Simulation summary

| Formula | Space group | System | Method | Result | experiment |
|---|---|---|---|---|---|
| Pd₂SrRaO₆ | P3m1, no. 156 | - | r²SCAN | a 5.715 Å; c-axis length 5.331 Å; D_calc 6.855 g cm⁻³; mean nearest-neighbour distance 2.141 Å | - |
| MgPt2In | I4/mmm | -1.5% biaxial strain in the (001) plane | r²SCAN | a 4.120 Å; c-axis length 7.653 Å; D_calc 13.53 g cm⁻³; mean nearest-neighbour distance 2.812 Å; shortest Mg–neighbor distance in the first coordination shell 2.812 Å; maximum first-shell Mg–neighbour separation r_max 2.913 Å | - |
| MgBeGe2P4 | I-4 | -1.2% biaxial strain in the (001) plane | r²SCAN | a 5.362 Å; c-axis length 10.83 Å; D_calc 3.226 g cm⁻³; mean nearest-neighbour distance 2.268 Å; shortest Ge–neighbor distance in the first coordination shell 2.323 Å; maximum first-shell Ge–neighbour separation r_max 2.345 Å | - |
| ordered Cs₀.₅K₀.₅CaP | P4mm, no. 99 | - | r²SCAN | a 5.059 Å; c-axis length 7.823 Å; D_calc 2.605 g cm⁻³; mean nearest-neighbour distance 3.086 Å | - |
| HfIr2Ga | I4/mmm | -1.6% biaxial strain in the (001) plane | r²SCAN | a 4.121 Å; c-axis length 7.225 Å; D_calc 17.12 g cm⁻³; mean nearest-neighbour distance 2.740 Å; shortest Hf–neighbor distance in the first coordination shell 2.740 Å; maximum first-shell Hf–neighbour separation r_max 2.914 Å | - |
| NiMg₅ | P4/mmm, no. 123 | - | r²SCAN | a 3.130 Å; c-axis length 11.79 Å; D_calc 2.591 g cm⁻³; mean nearest-neighbour distance 2.885 Å | - |
| ZnCo₄Sc | F4̄3m, no. 216 | +4.5% uniaxial strain along [111] | r²SCAN | a 6.804 Å; D_calc 7.312 g cm⁻³; mean nearest-neighbour distance 2.508 Å; shortest Zn–neighbor distance in the first coordination shell 2.770 Å; maximum first-shell Zn–neighbour separation r_max 3.005 Å; mean transverse strain ε_trans -1.343 % | - |
| Cd₂Sn₂As₂BiSb | C2, no. 5 | -1.2% uniaxial strain along [100] | r²SCAN | a 14.04 Å; lattice constant b 6.341 Å; c-axis length 6.464 Å; D_calc 6.103 g cm⁻³; mean nearest-neighbour distance 2.709 Å; shortest Bi–neighbor distance in the first coordination shell 2.875 Å | - |
| ordered Ga₀.₇₅Al₀.₂₅As₀.₅Sb₀.₅ | Pmm2, no. 25 | - | r²SCAN | a 4.182 Å; lattice constant b 4.182 Å; c-axis length 11.81 Å; D_calc 5.063 g cm⁻³; mean nearest-neighbour distance 2.529 Å | - |
| NiLaCa₂Ba | P4/mmm, no. 123 | - | r²SCAN | a 5.913 Å; c-axis length 5.331 Å; D_calc 3.697 g cm⁻³; mean nearest-neighbour distance 3.045 Å | - |
| ordered K₀.₅Li₀.₅CuBr₂ | I222, no. 23 | -0.5% uniaxial strain along [010] | HSE | a 6.827 Å; lattice constant b 8.011 Å; c-axis length 8.593 Å; D_calc 3.482 g cm⁻³; mean nearest-neighbour distance 2.470 Å; shortest Cu–neighbor distance in the first coordination shell 2.283 Å | - |
| GaPd₆Y | P4/mmm, no. 123 | - | r²SCAN | a 4.043 Å; c-axis length 7.800 Å; D_calc 10.38 g cm⁻³; mean nearest-neighbour distance 2.747 Å | - |
| In7PAs6 | R3m | at 2 GPa | r²SCAN | a 4.254 Å; c-axis length 72.94 Å; D_calc 5.596 g cm⁻³; mean nearest-neighbour distance 2.598 Å; shortest As–neighbor distance in the first coordination shell 2.610 Å; maximum first-shell As–neighbour separation r_max 2.618 Å | - |
| ordered Sc₀.₅In₀.₂₅Al₀.₂₅N | R3m, no. 160 | - | r²SCAN | a 3.140 Å; c-axis length 30.69 Å; D_calc 5.471 g cm⁻³; mean nearest-neighbour distance 2.193 Å | - |
| HgBa₂AsSb | P2₁/m, no. 11 | - | r²SCAN | a 8.123 Å; lattice constant b 4.766 Å; c-axis length 10.00 Å; D_calc 6.008 g cm⁻³; mean nearest-neighbour distance 2.873 Å; lattice angle β of the conventional cell 106.5 deg | - |
| Pd₃Pt₂ | I4/mmm, no. 139 | +0.5% biaxial strain in the (110) plane | r²SCAN | a 2.765 Å; c-axis length 19.70 Å; D_calc 15.64 g cm⁻³; mean nearest-neighbour distance 2.764 Å; shortest Pd–neighbor distance in the first coordination shell 2.762 Å; maximum first-shell Pd–neighbour separation r_max 2.787 Å | - |
| HgBaSe₂ | Amm2, no. 38 | +2% uniaxial strain along [100] | r²SCAN | a 4.488 Å; lattice constant b 11.65 Å; c-axis length 9.843 Å; D_calc 6.399 g cm⁻³; mean nearest-neighbour distance 2.746 Å; shortest Se–neighbor distance in the first coordination shell 2.482 Å | - |
| RhKF₆ | R3̄, no. 148 | - | r²SCAN | a 7.410 Å; c-axis length 7.229 Å; D_calc 3.709 g cm⁻³; mean nearest-neighbour distance 1.989 Å | a = 7.46 Å (powder XRD) |
| GaKSe₂ | C2/c, no. 15 | +0.8% biaxial strain in the (001) plane | r²SCAN | a 8.507 Å; lattice constant b 10.80 Å; c-axis length 6.294 Å; D_calc 3.606 g cm⁻³; mean nearest-neighbour distance 2.649 Å; shortest K–neighbor distance in the first coordination shell 3.322 Å | - |
| SrIn2I4 | C2/m | - | r2SCAN+rVV10 | a 15.24 Å; lattice constant b 4.736 Å; c-axis length 10.35 Å; D_calc 4.686 g cm⁻³; mean nearest-neighbour distance 3.238 Å; lattice angle β of the conventional cell 128.5 deg | - |
| ordered Sc₂Se₁.₅S₀.₅Te | C2, no. 5 | +2% biaxial strain in the (010) plane | r²SCAN | a 6.752 Å; lattice constant b 12.46 Å; c-axis length 6.751 Å; D_calc 4.293 g cm⁻³; mean nearest-neighbour distance 2.700 Å; shortest Te–neighbor distance in the first coordination shell 2.910 Å | - |
| ilmenite-type NiMnO₃ | R3̄, no. 148 | -2% biaxial strain in the (0001) plane | HSE | a 4.786 Å; c-axis length 13.85 Å; D_calc 5.863 g cm⁻³; mean nearest-neighbour distance 1.877 Å; shortest Mn–neighbor distance in the first coordination shell 1.852 Å; maximum first-shell Mn–neighbour separation r_max 1.895 Å | unstrained NiMnO3 (ilmenite, R-3): a = 4.905 Å (298 K) |
| SnRhCa | P4/nmm, no. 129 | - | r²SCAN | a 4.445 Å; c-axis length 7.049 Å; D_calc 6.239 g cm⁻³; mean nearest-neighbour distance 2.818 Å | - |
| LaYGaAl | Amm2 | - | r²SCAN | a 4.199 Å; lattice constant b 4.517 Å; c-axis length 11.37 Å; D_calc 4.996 g cm⁻³; mean nearest-neighbour distance 2.899 Å | - |